Benchmark for KYbS2 (R-3m)

Volume. Calculations give 25.28 Å³/atom with r2SCAN. Experiment gives 24.70 Å³/atom (301 K, diffraction).